First-principles data

PBEsol predicts that Ba4Pt intermetallic (space group Pm-3m) (+0.75% biaxial strain in the (001) plane) has a mean atomic volume of 48.9 Å^3/atom.
PBEsol gives Sr2CaGa2P4 (strontium calcium gallium phosphide) (space group P1) a mean atomic volume of 23.4 Å^3/atom.
rigid-ion Morse (force field) predicts that Ni2SiO4 spinel has a mean atomic volume of 9.5 Å^3/atom. As measured, it has a volume of 9.30 Å³/atom (296 K, diffraction).
MACE-MPA-0 (machine-learned potential) gives Y2Au3Si (yttrium gold silicide) (space group Pmm2) a mean atomic volume of 21.3 Å^3/atom.
PBEsol gives Li2Ba2STeF2 (space group P4mm) a mean atomic volume of 21.7 Å^3/atom.
PET-MAD-S 1.6 (machine-learned potential) gives Hf2ZrTiN4 (hafnium zirconium titanium nitride) (space group C2/m) (-1.5% biaxial strain in the (100) plane) a mean atomic volume of 11.1 Å^3/atom.
MACE-MPA-0 (machine-learned potential) gives TiVAl (space group I4mm) a mean atomic volume of 15.6 Å^3/atom.
PET-OMAD-S (machine-learned potential) gives ordered Ge0.875Si0.125 (space group Cm) (+1.5% uniaxial strain along [100]) a mean atomic volume of 22.6 Å^3/atom.
LAK predicts that Ta2Cd intermetallic (space group I4/mmm) has a mean atomic volume of 20.1 Å^3/atom.
PBEsol gives Pb2FeNbO6 (lead iron niobium oxide) (space group Fm-3m) (remark: not the ground state) a mean atomic volume of 12.6 Å^3/atom.
OFR2 predicts that Al3GaN2P2 (space group P3m1) (+0.75% biaxial strain in the (11-20) plane) has a mean atomic volume of 15.4 Å^3/atom.
r2SCAN gives Cs2MoI3Br3 (space group P-3m1) a mean atomic volume of 39.4 Å^3/atom.
PBEsol gives Ag4Hg2SiGeSe4Te4 (space group C2) a mean atomic volume of 28.2 Å^3/atom.
PBEsol predicts that NbRu2Cu intermetallic (space group P4/mmm) has a mean atomic volume of 13.7 Å^3/atom.
r2SCAN gives ZrTa3Ge2 (zirconium tantalum germanide) (space group Fmm2) a mean atomic volume of 17.4 Å^3/atom.
rev-vdW-DF2 gives N (space group Cmcm) (at 3 GPa) a mean atomic volume of 15.3 Å^3/atom.
SG4 gives Al4GaSb2As3 (space group I-4m2) a mean atomic volume of 25.0 Å^3/atom.
PET-OMAD-S (machine-learned potential) predicts that CuBSSe (space group Cc) (-0.8% biaxial strain in the (100) plane) has a mean atomic volume of 14.9 Å^3/atom.
HSE06 gives La2PdZnO6 (lanthanum palladium zinc oxide) (space group R-3) a mean atomic volume of 12.3 Å^3/atom.
PET-OMAD-S (machine-learned potential) predicts that AuZn2Ge (gold zinc germanide) (space group P4/mmm) has a mean atomic volume of 15.9 Å^3/atom.
r2SCAN predicts that In2SnGeP4 (space group Fmm2) (+1.5% biaxial strain in the (001) plane) has a mean atomic volume of 24.2 Å^3/atom.
r2SCAN predicts that Sc5SnS4 (space group I4/m) has a mean atomic volume of 19.4 Å^3/atom.
PET-OMat-S (machine-learned potential) predicts that B7N5P2 (space group R3m) has a mean atomic volume of 7.4 Å^3/atom.
HISS+SOC gives GaNb2C MAX phase (+0.5% uniaxial strain along [0001]) a mean atomic volume of 14.2 Å^3/atom.
EAM (force field) predicts that B2 W0.5Mo0.5 (+2% biaxial strain in the (001) plane) has a mean atomic volume of 16.3 Å^3/atom.
r2SCAN gives CdHg2ZnTe4 (space group R3m) a mean atomic volume of 27.1 Å^3/atom.
r2SCAN predicts that YAgCd (space group C2/m) (remark: doubtful: it relaxed to a cell whose proportions differ from the given one's by over 8%) has a mean atomic volume of 23.0 Å^3/atom.
HSE06 gives Zn2SbTi3O8 (space group R-3m) (+1% biaxial strain in the (10-10) plane) a mean atomic volume of 11.5 Å^3/atom.
LDA predicts that ordered Cd0.5Zn0.5Te (space group P3m1) has a mean atomic volume of 30.5 Å^3/atom.
r2SCAN predicts that Fe6AlSnC2 (iron aluminum tin carbide) (space group P4/mmm) (P4/mmm order with 67% unlike pairs) has a mean atomic volume of 11.3 Å^3/atom.
LDA gives TiWCo4Ag2 intermetallic (space group P-4m2) a mean atomic volume of 12.4 Å^3/atom.
PET-OMat-S (machine-learned potential) predicts that UAsSe (space group P4/nmm) has a mean atomic volume of 22.0 Å^3/atom. As measured, it has a volume of 22.11 Å³/atom (diffraction).